DFT results

1. NaCu(SO4)F (space group C2/c): r2SCAN atomic volume 11.7 Å³/atom
2. Hg2SnSiAs4 (space group I-4): r²SCAN+rVV10 atomic volume 25.9 Å³/atom
3. Mn3Cr2Si3O12 (space group Ia-3d): r²SCAN+U atomic volume 10.2 Å³/atom [experiment: volume = 10.22 Å³/atom (diffraction)]
4. NaLa2RuO6 (space group P21/c): r2SCAN atomic volume 13.3 Å³/atom [experiment: volume = 13.24 Å³/atom (diffraction)]
5. PtO2 (space group Pa-3): r2SCAN atomic volume 9.9 Å³/atom
6. Heusler-type trimanganese silicide: r2SCAN atomic volume 11.2 Å³/atom [experiment: volume = 11.67 Å³/atom (diffraction)]
7. CeOCl (space group P4/nmm): r²SCAN+U atomic volume 19.1 Å³/atom [experiment: volume = 19.08 Å³/atom (diffraction)]
8. orthorhombic ordered Mg$_{0.5}$Zn$_{0.5}$S (space group Pna2$_{1}$, #33): r2SCAN atomic volume 21.1 Å³/atom